First-principles data

1. Pb5Mg2Se2Te5 (#160), (0001) in-plane biaxial strain of +1.5%: SevenNet-0 (machine-learned potential) V/N 31.5 Å³/atom
2. GeSiO4 (#20), (010) in-plane biaxial strain of +1.5%: PBEsol V/N 15.0 Å³/atom
3. Na2MgHgF6 (R3), R3 order with 77% unlike pairs: HSE06 V/N 13.5 Å³/atom
4. TaVIr2 (#107): SevenNet-l3i5 (machine-learned potential) V/N 15.1 Å³/atom
5. PtNi2Ge4 (#166): optPBE-vdW V/N 16.1 Å³/atom
6. Nb2RuIrO8 (#44), (001) in-plane biaxial strain of +1%: r²SCAN V/N 11.4 Å³/atom
7. HfNb3In2 (#1), (001) in-plane biaxial strain of -3%: HSE06 V/N 18.9 Å³/atom
8. Y8AsPS4 (#38): r²SCAN V/N 23.2 Å³/atom
9. Ba2FeZnN (#123): PBEsol (remark: not the ground state; doubtful) V/N 22.7 Å³/atom
10. Mn2Ge (#194), -3% uniaxial deformation along [0001]: PET-OMat-S (machine-learned potential) V/N 12.6 Å³/atom
11. UReB3 (#194), +2.4% uniaxial deformation along [11-20]: HSE06 V/N 11.3 Å³/atom [experimental value: unstrained UReB3 (P63/mmc): volume 11.40 Å³/atom (diffraction)]
12. hexagonal lanthanum oxysulfide (#164), (0001) in-plane biaxial strain of +1.5%: PBEsol V/N 19.6 Å³/atom [experimental value: unstrained La2O2S (P-3m1): volume 19.70 Å³/atom (diffraction)]
13. μ-Ta7Co6: PET-MAD-S 1.6 (machine-learned potential) V/N 14.1 Å³/atom
14. La3B2C2N2 (#12), (100) in-plane biaxial strain of +1%: CHGNet 0.3.0 (machine-learned potential) V/N 16.3 Å³/atom
15. Ti3Te2Se (#155): PET-OMat-S (machine-learned potential) V/N 20.1 Å³/atom
16. Ga3Al5PAs7 (#6): r²SCAN V/N 22.5 Å³/atom
17. Fe14AlSn (#65): HSE06 (remark: doubtful) V/N 13.1 Å³/atom
18. HfAu5Zn4 (#123): PBEsol V/N 16.0 Å³/atom
19. Ag2CdSiSTe3 (P1), P1 order with 67% unlike pairs: HSE06 V/N 29.2 Å³/atom
20. Rb2InBiI6 (#225): LDA V/N 44.8 Å³/atom
21. TaNb5Mo6 (Immm), -1.5% biaxial strain in the (100) plane: PBEsol V/N 16.1 Å³/atom
22. Ta2MoGe2Si4 (#5): r²SCAN V/N 14.6 Å³/atom
23. Te (Pm-3m): LDA V/N 31.4 Å³/atom [experimental value: Te (P3221): volume 33.77 Å³/atom (diffraction)]
24. Li (lithium metal) (#139): HSE06 V/N 20.7 Å³/atom [experimental value: Li (Im-3m): volume 21.05 Å³/atom (20 K, diffraction)]